formula & symmetry & functional & volume [Å3/atom] & observed \\
\hline
RuCoCuAl3 & Amm2 & GGA-PBE & 12.8 & - \\
B$_2$PN & Cm, no. 8 & GGA-PBEsol & 8.5 & - \\
Sm$_2$O$_2$Te & I4/mmm, no. 139 & GGA-PBEsol & 19.8 & volume 20.23 Å³/atom (diffraction) \\
hcp cadmium & P6$_3$/mmc, no. 194 & GGA-PBEsol & 20.5 & volume 21.59 Å³/atom (diffraction) \\
InGaSSe & R3m & PET-MAD-S 1.6+D3(BJ) (machine-learned potential) & 25.2 & - \\
TiCu intermetallic & P-6m2, no. 187 & PET-MAD-S 1.6 (machine-learned potential) & 14.0 & TiCu (P4/mmm): volume 14.08 Å³/atom (diffraction) \\
GaBP2 & P3m1 & PET-MAD-S 1.6 (machine-learned potential) & 15.7 & - \\
B1 lithium chloride & - & SCAN & 16.5 & volume 17.00 Å³/atom (diffraction) \\